First-principles data

Formula, Symmetry, System, Method, Remark, Conduction-band effective mass [mₑ], experimental value
Pb2ZrTiO6, Pmm2, -, DFT-PBE, doubtful, 1.15, -
AlAs₅Ga₄, "Cm, no. 8", +1% [010] uniaxial strain, PW91, -, 0.03, -
Ge₂HfO₆Zr, "Amm2, no. 38", at the lattice parameters of Ge₂ZrTiO₆, DFT-PBE, -, 0.56, -
MgSe₂Zn, "P-4m2, no. 115", -, DFT-PBEsol, -, 0.13, -
GeO₆Ti₂, "C2, no. 5", -, PBE+U, -, 1.85, -
Ga₂InN₃, "P3m1, no. 156", -2.4% [1-100] uniaxial strain, DFT-PBEsol, -, 0.07, -
H₆Na₃O₇Ta, "R3, no. 146", +1.6% isotropic strain within the (0001) plane, DFT-PBEsol, -, 0.53, -
InGa3Se4, Cm, +0.8% biaxial strain in the (100) plane, GLLB-SC, -, 0.13, -
SrCa2F6, I4/mmm, -, DFT-PBE, -, 0.56, -
Al₂As₅Ga₄P, "Cm, no. 8", -1.5% isotropic strain within the (100) plane, DFT-r2SCAN, -, 0.17, -
15R-zinc sulfide, "R3m, no. 160", -, DFT-PBE, -, 0.17, ZnS (F-43m): electron mass = 0.2 m_e (infrared cyclotron resonance in pulsed fields)
BiSbSeTe₂, -, "sheet, uniaxial strain εyy = +0.8%, y in-plane and ⊥ shortest lattice vector", DFT-PBEsol, -, 0.09, -
O₄S₂Sn₂TiZr, "I4mm, no. 107", -, DFT-PBE, doubtful, 1.13, -
Ga₂SeTe, "P-6m2, no. 187", -3% [1-100] uniaxial strain, PBE+D3(BJ), -, 0.08, -
CdGe₄O₁₀Zn, "Amm2, no. 38", -, DFT-r2SCAN, -, 0.23, -
Pb3SeO6, Cmcm, at 3 GPa, rVV10, -, 0.48, -